Formula & Space group & System & Theory & Result & experiment \\
\hline
WInO4 & P-3m1 & - & mBEEF & computed min. direct gap 4.475 eV & - \\
Ag2MgSiO4 & I-4 & at 4 GPa & DD-RSH-CAM & computed min. direct gap 4.297 eV & - \\
beta-cristobalite-type germanium dioxide & I-42d & - & evGW0@r2SCAN & computed min. direct gap 7.388 eV & GeO2 (rutile, P42/mnm): band gap 4.68 eV (10 K, optical absorption) \\
perovskite SrBiO3 & - & - & M06-HF & computed min. direct gap 7.686 eV; median optical transition energy E_med 12.99 eV & - \\
RbAu2As & Cmcm & - & M06-HF & computed min. direct gap 6.035 eV & - \\
Zn7Se6Te & R3m & - & vdW-DF & computed min. direct gap 0.662 eV & - \\
cubic perovskite rubidium lead trichloride & Pm-3m & - & HISS & computed min. direct gap 3.060 eV & - \\
Hf2ZrTiO8 & C2/m & +0.5% biaxial strain in the (001) plane & GW (G₀W₀@HSE06) & computed min. direct gap 4.670 eV & - \\